Calculated properties

PBEsol run on Zn2Pb2Bi3As (C2, no. 5) finished: compression modulus = 39 GPa
MACE-MPA-0 (machine-learned potential) run on SrCaPt2Ga2 (P-3m1) finished: compression modulus = 58 GPa
HSE06 run on TaAgGe2 (P4/nmm, no. 129) finished: compression modulus = 141 GPa
MACE-MPA-0 (machine-learned potential) run on WNiSi2 (Cm, no. 8) finished: compression modulus = 188 GPa
PBEsol run on ScNb2Mo (Immm, no. 71) finished: compression modulus = 142 GPa
PBEsol run on InGaB2As3Sb (Cm) finished: compression modulus = 81 GPa
r2SCAN run on Pd4SO3 (I-42m) finished: compression modulus = 156 GPa
PBEsol run on YZr2B6 (P6/mmm) finished: compression modulus = 223 GPa
PET-MAD-S 1.6 (machine-learned potential) run on ordered Zn2PbSe2Te0.5S0.5 (Cm, no. 8) finished: compression modulus = 31 GPa
PBEsol run on RuNiCu4 (P4/mmm, no. 123) finished: compression modulus = 203 GPa
PET-MAD-S 1.6 (machine-learned potential) run on AuCu2Ag (Pmmm, no. 47) finished: compression modulus = 121 GPa
WC run on CaLa2InS (P4/mmm, no. 123) finished: compression modulus = 52 GPa
PBEsol run on Ba4SbBiO (I4mm, no. 107) finished: compression modulus = 34 GPa
PBEsol run on Hg3SnSeTe3 (P4/mmm) finished: compression modulus = 56 GPa
PBEsol run on TiMo3Si2C6 (P3m1) finished: compression modulus = 217 GPa
PET-OMat-S (machine-learned potential) run on Y2LaNi (P4mm, no. 99) finished: compression modulus = 43 GPa
PBEsol run on niobium(IV) oxide (C2/m, no. 12) finished: compression modulus = 161 GPa; vs observed: NbO2 (distorted rutile (alpha), I41/a): bulk modulus 230 GPa (powder, equation of state from x-ray diffraction)
HSE06 run on CuAl4GaO8 (R3m) finished: compression modulus = 207 GPa
SevenNet-l3i5 (machine-learned potential) run on Sr4OSe3 (R-3m, no. 166) finished: compression modulus = 47 GPa
PBEsol run on BaSr2Y4O9 (R3) finished: compression modulus = 116 GPa
PET-OMat-S+D3(BJ) (machine-learned potential) run on Cu2ZnSiSSe3 (Cm) finished: compression modulus = 76 GPa
MACE-MPA-0 (machine-learned potential) run on ordered Hf0.5Zr0.5TaN2 (Pmm2, no. 25) finished: compression modulus = 310 GPa
PET-MAD-S 1.6 (machine-learned potential) run on ScHfZr2 (Cmmm, no. 65) finished: compression modulus = 67 GPa
PBEsol run on YScCSe (P-3m1, no. 164) finished: compression modulus = 113 GPa
HISS+SOC run on BaPbSO6 (P312, no. 149) finished: compression modulus = 111 GPa
r2SCAN+D3(BJ) run on Zr2NbTe2 (I4/mmm, no. 139) finished: compression modulus = 57 GPa
PET-MAD-S 1.6+D3(BJ) (machine-learned potential) run on BTeF (P3m1, no. 156) finished: compression modulus = 33 GPa
PBEsol run on ordered Cd0.25Hg0.25Zn0.5Se (P3m1, no. 156) finished: compression modulus = 56 GPa
PET-MAD-S 1.6 (machine-learned potential) run on Ba4N2FI (R-3m, no. 166) finished: compression modulus = 42 GPa
PET-OMat-S (machine-learned potential) run on Ti3Si4C7 (R3m, no. 160) finished: compression modulus = 178 GPa
PET-OMAD-S (machine-learned potential) run on ScNiC2 (Amm2, no. 38) finished: compression modulus = 171 GPa
SevenNet-0 (machine-learned potential) run on Y2ZnGeO6 (R-3) finished: compression modulus = 137 GPa